crystal & space group & case & method & remark & result & experimental value \\
\hline
κ-Fe3AlC & Pm-3m & - & DFT (PBEsol) & doubtful & density of states within about 0.2 eV of the Fermi level 1.146 states/eV per atom; spin polarisation near the Fermi level -42.69 %; largest spin moment on one atom 0.494 μB & - \\
Ge5HfN8 & I-4 & - & DFT (PBE) & - & theoretical smallest direct gap 1.704 eV & - \\
Ti2Ta2NbCo5 & #123 & under biaxial strain of +3% in the (110) plane & vdW-DF & - & volume 14.4 Å³/atom & - \\
CdPbSe2 & R-3m & - & DFT-LDA & - & shear modulus (Hill average) 29.50 GPa; Young's modulus (Hill average) 77.48 GPa; elastic constant C11 106.6 GPa; elastic constant C12 48.27 GPa; elastic constant C13 54.65 GPa & - \\
TaSbSe5 & #107 & - & MACE-MPA-0 (machine-learned potential) & - & lowest optical phonon at the zone centre (negative if imaginary) -40.58 cm⁻¹ & - \\
SnGeSi2O8 & #5 & under biaxial strain of -1% in the (010) plane & rigid-ion Morse (force field) & - & mean in-plane stress, positive in tension -0.129 GPa & - \\
AsTaO4 & #65 & - & DFT (PBE) & - & lattice constant a 6.805 Å; lattice constant b 7.010 Å; lattice constant c 3.135 Å; density 7.103 g/cm³; mean distance to the nearest neighbour 2.020 Å & - \\
RuCoNiAl6 & P3m1 & - & SevenNet-0 (machine-learned potential) & without LO-TO splitting & highest zone-center phonon 297 cm-1 & - \\
Ti2VMn2Zn3 & #38 & under biaxial strain of +3% in the (001) plane & DFT (PBEsol) & doubtful & longest distance from Ti to its first shell of neighbours 3.095 Å; strain normal to the (001) plane -4.204 % & - \\
Mg2SiO4 & #164 & - & rigid-ion Morse (force field) & - & volume 10.8 Å³/atom & Mg2SiO4 (Pnma): volume 10.34 Å³/atom (diffraction) \\
bcc Nb & - & - & ADP (force field) & - & volume 17.7 Å³/atom & volume 18.56 Å³/atom (diffraction) \\
HfZrTiN3 & #156 & - & PET-MAD-S 1.6 (machine-learned potential) & - & lowest optical phonon at the zone centre (negative if imaginary) 115.3 cm⁻¹ & - \\
HfWO5 & #31 & uniaxially strained by -3.6% along [100] & PET-OMat-S (machine-learned potential) & - & volume 14.4 Å³/atom & - \\
TaSiC2 & #186 & at p = 5 GPa & PET-OMAD-S (machine-learned potential) & - & volume 11.9 Å³/atom & - \\
Nb2WMoSe8 & #44 & under biaxial strain of -1.5% in the (010) plane & PBE+D3(BJ) & - & theoretical band gap 0.00 eV & - \\
Cu2InGaO4 & #164 & - & DFT (PBEsol) & - & elastic constant C33 413.9 GPa; elastic constant C44 22.59 GPa; Poisson's ratio (Hill average) 0.364; longitudinal speed of sound in a polycrystal 5.671 km/s; transverse speed of sound in a polycrystal 2.623 km/s; elastic Debye temperature 381.1 K & - \\